DFT-PBEsol run on CrTi2HfN4 in Cmmm, -1% uniaxial strain along [010] finished: net spin moment = 0.12 μB per atom
DFT-HSE06 run on Sr2LaFe3O9 in P-3m1, -1% biaxial strain in the (0001) plane finished: net spin moment = 0.87 μB per atom
DFT-r2SCAN run on Mn8Co10NiPd in I4/mmm, under 2.5 GPa finished: net spin moment = 1.87 μB per atom
DFT-PBEsol run on Cr3Pt13 in Amm2, at the lattice parameters of Cr3Ir13 finished: net spin moment = 0.38 μB per atom
BEEF-vdW run on Mn5Sn2Si in Cmmm finished: net spin moment = 0.37 μB per atom
DFT-PBE run on LaNi9Si2 in I4_1/amd finished: net spin moment = 0.00 μB per atom
HSEsol run on ScCr2Ge2 in I4/mmm, -1.5% biaxial strain in the (001) plane, other dimensions held finished: net spin moment = 0.00 μB per atom
TASK run on PuSe2 in P4/nmm, biaxial ε_∥ = +0.5%, (001) plane finished: net spin moment = 1.66 μB per atom
LDA (VWN) run on Fe3Si in Fm-3m, -1.2% uniaxial strain along [001] finished: net spin moment = 1.07 μB per atom [measured: unstrained Fe3Si (Fm-3m): saturation moment per atom 1.2 μB (saturation magnetization)]
SOGGA run on Fe2Pd2Ni3 in C2/m, biaxial ε_∥ = +1.6%, (001) plane finished: net spin moment = 1.19 μB per atom
WC run on TaNbVO6 in Cm, spins parallel finished: net spin moment = 0.33 μB per atom
DFT-r2SCAN run on Sc2MnCo3 in P-3m1 finished: net spin moment = 0.80 μB per atom
DFT-r2SCAN run on CoMn2TiO6 in R3 finished: net spin moment = 0.50 μB per atom
r²SCAN+rVV10 run on 1T-VTe2 in P-3m1, +1.5% biaxial strain in the (0001) plane finished: net spin moment = 0.44 μB per atom
HSEsol run on Fe5Co2Ni5 in C2/m finished: net spin moment = 1.88 μB per atom
DFT-HSE06 run on Fe5CoRh2 in I4/mmm, biaxial ε_∥ = -1.5%, (001) plane finished: net spin moment = 2.40 μB per atom
DFT-PBEsol run on GdHgAsO in P4/nmm finished: net spin moment = 1.75 μB per atom
WC run on MgFeSn in P4/nmm, 90° spiral magnetic order finished: net spin moment = 0.00 μB per atom
DFT (LDA) run on Hf2Mn4Al3 in P-3m1 finished: net spin moment = 0.33 μB per atom
optB86b-vdW run on CoNi7 in Fm-3m finished: net spin moment = 0.75 μB per atom
HSEsol run on ScCr2AlO6 in R3 finished: net spin moment = 0.60 μB per atom
BLYP run on Ba2ScFeO6 in P4/mmm, 120° spiral magnetic order finished: net spin moment = 0.00 μB per atom
TM run on CrCdO2 in R-3m finished: net spin moment = 0.63 μB per atom
DFT (LDA) run on YCrFeCoC in Pmmm, (001) in-plane biaxial strain of -4.5%, no out-of-plane cell relaxation finished: net spin moment = 0.00 μB per atom
DFT (LDA) run on FeIr2 in C2/m, spins parallel finished: net spin moment = 0.37 μB per atom
DFT-r2SCAN run on FeZn6 in Fm-3m, +3% biaxial strain in the (111) plane finished: net spin moment = 0.23 μB per atom
DFT-r2SCAN run on LaCo4B in P6/mmm, ferromagnetic finished: net spin moment = 0.64 μB per atom [measured: LaCo4B (CeCo4B type, P6/mmm): saturation moment per atom 0.533 μB]
WC run on RhCo3 in P-6m2 finished: net spin moment = 1.38 μB per atom
DFT-HSE06 run on Co3NiAl2 in Cm, biaxial ε_∥ = +1.6%, (100) plane finished: net spin moment = 0.97 μB per atom
rMS-RPBEl run on PtPd3Ni4 in I4/mmm finished: net spin moment = 0.59 μB per atom
DFT-r2SCAN run on CaFeIrGe2 in F222, I-4m2-type ordering finished: net spin moment = 0.55 μB per atom
DFT (LDA) run on UCoAs2 in P4/nmm (remark: doubtful) finished: net spin moment = 0.02 μB per atom [measured: saturation moment per atom 0.45 μB]